DFT results

crystal  space group  case  lab value  method  remark  result
Ta₅Pd  Cmmm  -  -  PET-MAD-S 1.6 (machine-learned potential)  -  compression modulus 173 GPa
zinc-blende mercury sulfide  -  zinc at the mercury position, x_Zn = 6.25%  -  r2SCAN  -  cell parameter a 5.893 Å; mean dopant–neighbour distance over the 4 closest atoms 2.358 Å; volumetric strain based on volume per atom -1.808 %
Nb₈Ni  I4/mmm  (110) surface, film thickness 6.8 Å  -  r2SCAN+rVV10  -  calculated energy gap 0.00 eV
SrAu₂Al  Cmcm  -  -  LDA  -  calculated energy gap 0.00 eV
Ir2Cu3Al5  C2/m  neutral Al-on-Ir antisite, 30-atom cell  -  HISS  -  electronic density of states near the Fermi level (within about 0.4 eV) 0.209 states/eV per atom
YAu₂GaAl  P4/nmm  -  -  r2SCAN  -  electronic density of states near the Fermi level (within about 0.4 eV) 0.413 states/eV per atom
ScHfAu₄  P4/mmm  -  -  r2SCAN+D3(BJ)  -  V/N 18.0 Å3/atom
RbScGeBr₆  P312  (112̄0) surface, film thickness 14.0 Å  -  r2SCAN  doubtful: it includes the strain energy of another functional's geometry  surface energy 0.13 J m⁻²
UPb₂TeO₈  P2₁/c  neutral vacancy on the oxygen sublattice (site 2 of 4), 24-site supercell, all Δμ = 0 relative to the elemental phases  -  HSE06  -  defect formation enthalpy ΔHf 2.92 eV
La₄GeAs₂  I4̄2d  bismuth at the germanium position, 1/4 substitution  -  r2SCAN+SOC  -  electronic density of states near the Fermi level (within about 0.4 eV) 0.795 states/eV per atom
molybdenum dichloride dioxide  -  nitrogen at the oxygen position (site 2 of 2) in a sheet, 1/8 substitution  -  HSE06  -  electron affinity 7.29 eV
PtCu₂Al  F4̄3m  -  -  HSE06  doubtful: it includes the strain energy of another functional's geometry  formation energy from the elements -0.55 eV/atom
Zr₄Ti₃N₇  P1̄  bismuth at the titanium position (site 2 of 2), 1/6 substitution  -  r2SCAN  -  electronic density of states near the Fermi level (within about 0.4 eV) 0.360 states/eV per atom
Ca₂Pd₆Sb  C2/m  -  -  PET-MAD-S 1.6 (machine-learned potential)  -  V/N 19.1 Å3/atom
CaVO₂  C2/m  titanium at the vanadium position, 1/8 substitution  -  HSE06  -  calculated maximum gap around the Fermi energy 1.853 eV; calculated electronic gap between occupied and empty levels 1.853 eV; largest on-site spin moment 2.374 Bohr magnetons
SrCuSeF  P4/nmm  (100) surface, 6.0 Å film  SrCuSeF (P4/nmm): band gap 2.8 eV (film, UV-vis-NIR optical transmission)  N12-SX  -  calculated smallest direct gap 1.671 eV